Compound & Space group & experimental value & Functional & Mean atomic volume [A^3/atom] \\
\hline
orthorhombic In3PAs2 & Imm2 & - & RPBE & 30 \\
tetragonal Al2AsBi & P-4m2 & - & PBE+D3(BJ) & 27 \\
GeS & R3m & GeS (Pnma): volume = 20.48 Å³/atom (diffraction) & PET-OMat-S (machine-learned potential) & 21 \\
Zintl phase InNa & - & volume = 24.63 Å³/atom (diffraction) & SevenNet-l3i5 (machine-learned potential) & 26 \\